- Ti3GeN [Cmcm], neutral vacant N site (Va(N)), 30 atoms per supercell, pure elements as reference: MACE-MPA-0 (machine-learned potential) ΔEf 4.17 eV
- Co3Cu2 [R-3m], (10-11) surface, 8.5 Å film: optB88-vdW (remark: doubtful: it includes the strain energy of another functional's geometry) γ_surf 2.45 J/m^2
- Rb2RuCl5Br [I4mm], (100) surface, 7.0 Å film: HSE calculated bandgap energy 1.74 eV
- MnBi2Te4 [P-1]: optPBE-vdW (remark: not the ground state) largest local magnetic moment (spin contribution) 4.194 μ_B; vs lab value: MnBi2Te4 (R-3m): ordered moment = 4.04 μB (for Mn, 10 K, neutron powder diffraction)